First-principles data

DFT-r2SCAN predicts that ordered Sn₀.₂₅Ge₀.₂₅Si₀.₅S₂ [P3] has a ρ_calc of 2.244 g/cc, a nearest-neighbor distance averaged over all atoms of 2.150 Å, a cell length a of 6.126 Å, a lattice parameter c of 11.47 Å and a mean radius of the first coordination shell around the sulfur site of 2.162 Å. DFT (LDA) gives ordered W₀.₅Mo₀.₅O₃ [P2₁] (biaxial ε∥ = -1%, (001) plane) a theoretical band gap of 1.47 eV. DFT-r2SCAN predicts that TiVSi4 [P2/c] (+1% uniaxial strain along [100]) has a DOS near EF (about ±0.4 eV) of 0.362 states/eV per atom, an E(ε) − E(0) of 0.961 meV atom⁻¹ and a σ (uniaxial, tension positive) of 2.336 GPa. Measurements on unstrained CdSe (P63mc) find a density of 5.66 g/cm³. Measurements on unstrained CdSe (hexagonal, point group 6mm, P63mc) find a = 4.3 Å (single crystal). DFT-PBE predicts that wurtzite cadmium selenide (biaxial ε∥ = +1.2%, (0001) plane) has a cell length a of 4.440 Å, a lattice parameter c of 7.089 Å, a ρ_calc of 5.252 g/cc, a nearest-neighbor distance averaged over all atoms of 2.695 Å, a minimum distance from Cd to its nearest neighbors of 2.695 Å and a longest center-to-vertex distance in the Cd coordination polyhedron of 2.700 Å. GFN1-xTB (tight binding) gives a two-dimensional crystal of W₂MoS₆ (uniaxial strain of +4.8% parallel to the shortest primitive vector, no Poisson relaxation) an electron band mass of 0.44 m_e. PET-OMat-S (machine-learned potential) predicts that RuCo₂MnNi₄ [P4̄m2] has a Hill shear modulus of 83.24 GPa, a VRH-averaged elastic modulus E of 214.3 GPa, a stiffness matrix element C11 of 233.0 GPa, a stiffness matrix element C12 of 132.0 GPa, a stiffness matrix element C13 of 139.9 GPa and a stiffness matrix element C33 of 222.0 GPa. Experimentally, Sn3PO4F3 (R3) has a volume of 17.34 Å³/atom (diffraction). PET-OMat-S (machine-learned potential) gives Sn3PO4F3 [R3] a volume of 18.8 Å^3/atom. optB88-vdW gives ordered ReS₁.₅Se₀.₅ [P3m1] a volume of 18.7 Å^3/atom. Experimentally, CsSn0.5Ge0.5I3 (alloy, R3m) has a band gap of 1.5 eV (film, optical absorption). DFT-HSE06 predicts that ordered CsSn₀.₅Ge₀.₅I₃ [P4/m] (uniaxially strained by -3% along [001]) has a theoretical minimum direct energy gap of 0.913 eV. DFT (LDA) gives ordered Si₀.₅Ge₀.₂₅Sn₀.₂₅ [Pmm2] a theoretical band gap of 0.00 eV. DFT (LDA) predicts that MgCdF4 [Cmmm] (+3% biaxial strain in the (010) plane, other dimensions held) has a lowest zone-center optical phonon frequency (negative if imaginary) of 67.54 1/cm. PBE+U predicts that Sr2NiTl2O6 [I4/mmm] has a formation energy from the elements of -1.77 eV/atom. HSE06@PBE gives MgZnPI [P3m1] (external pressure of 2 GPa) a theoretical minimum direct energy gap of 1.831 eV. Measurements on Ru (P63/mmc) find a shear modulus of 172 GPa and a Young's modulus of 422 GPa (annealed). DFT (LDA) gives face-centered cubic ruthenium a DOS near EF (about ±0.2 eV) of 1.036 states/eV per atom, an average electron speed at the Fermi level of 7.053 10⁵ m/s, a Hill shear modulus of 208.8 GPa, a VRH-averaged elastic modulus E of 526.4 GPa, a stiffness matrix element C11 of 549.8 GPa and a stiffness matrix element C12 of 275.1 GPa. DFT-PBEsol predicts that CsPbBrCl₂ perovskite [P4/mmm] (uniaxial ε_[001] = +2.25%, ε⊥ = 0) has a nearest-neighbor distance averaged over all atoms of 3.083 Å, a minimum distance from Cs to its nearest neighbors of 3.972 Å and a longest center-to-vertex distance in the Cs coordination polyhedron of 4.122 Å. DFT-r2SCAN gives Si₃CSn₂ [P3m1] (biaxial ε∥ = +3%, (0001) plane) (remark: doubtful: the average over energy may be far from the value at the Fermi level itself, and can even change the other way) a DOS near EF (about ±0.2 eV) of 0.076 states/eV per atom. Experimentally, SnS (herzenbergite, Pnma) has a band gap of 1.1 eV (indirect). r²SCAN+SOC gives rock-salt tin monosulfide [Fm3̄m] a theoretical band gap of 0.15 eV. PET-OMAD-S (machine-learned potential) gives Hf₂Zr₂Ti₃N₇ [R3m] (biaxial ε∥ = +0.75%, (0001) plane) an E(ε) − E(0) of 1.402 meV atom⁻¹ and a direction-averaged in-plane stress σip (positive for tension) of 2.803 GPa. DFT-r2SCAN gives TiNbSi2 [Immm] a DOS near EF (about ±0.2 eV) of 0.437 states/eV per atom and an average electron speed at the Fermi level of 5.667 10⁵ m/s. In experiments on Se (P3221), the band gap is 1.8 eV (298 K). r²SCAN+D3(BJ) predicts that gray selenium (Se) has a theoretical band gap of 0.66 eV. PBEsol+D3(BJ) gives ordered SnS₁.₇₅Se₀.₂₅ [P3m1] (uniaxial ε_[0001] = +4.5%, ε⊥ = 0) a hole effective mass mh* harmonically averaged over directions of 0.515 m_e. DFT-PBEsol predicts that lead zirconate (PbZrO₃) [Pm3̄m] (with the lattice vectors of PbTiO₃) has an electron band mass of 0.24 m_e. DFT-HSE06 gives Sr2PbSnO6 [Fm-3m] a theoretical band gap of 1.36 eV. DFT (LDA) gives In₄GaNAs₄ [I4mm] (remark: doubtful) a DOS near EF (about ±0.2 eV) of 0.428 states/eV per atom. DFT-PBEsol predicts that 6H-silicon carbide (biaxial ε∥ = -2%, (0001) plane) (remark: doubtful) has an E(ε) − E(0) of 16.22 meV atom⁻¹. DFT-r2SCAN gives AuAg9In2 [Cmmm] a DOS near EF (about ±0.4 eV) of 0.277 states/eV per atom. r²SCAN+rVV10 gives VWS₂Se₂ [P3m1] (with the lattice vectors of TaWS₂Se₂) a DOS near EF (about ±0.2 eV) of 0.120 states/eV per atom, a spin polarization P close to the Fermi level of 13.83 % and a largest local spin magnetic moment μ_spin of 1.139 μ_B. DFT-PBEsol gives ScInO₃ [P6₃/mmc] an electron band mass of 0.29 m_e. DFT-PBEsol predicts that tetragonal perovskite lead titanate (biaxial ε∥ = -1.6%, (110) plane) (remark: doubtful) has an electron band mass of 0.75 m_e. DFT-PBE predicts that ordered Sn₀.₇₅Ge₀.₂₅ [C2/m] (uniaxial ε_[100] = +1.5%, ε⊥ = 0) has a DOS near EF (about ±0.2 eV) of 0.455 states/eV per atom. DFT-PBEsol predicts that CSi₃ [P3m1] (uniaxially strained by +2.4% along [0001]) has a cell length a of 3.316 Å, a lattice parameter c of 6.067 Å, a ρ_calc of 2.766 g/cc, a nearest-neighbor distance averaged over all atoms of 2.027 Å, a minimum distance from Si to its nearest neighbors of 1.926 Å and a longest center-to-vertex distance in the Si coordination polyhedron of 2.379 Å. DFT-PBEsol predicts that Cs2PbSe3 [C2/m] (at 1.5 GPa) has an electron band mass of 0.60 m_e.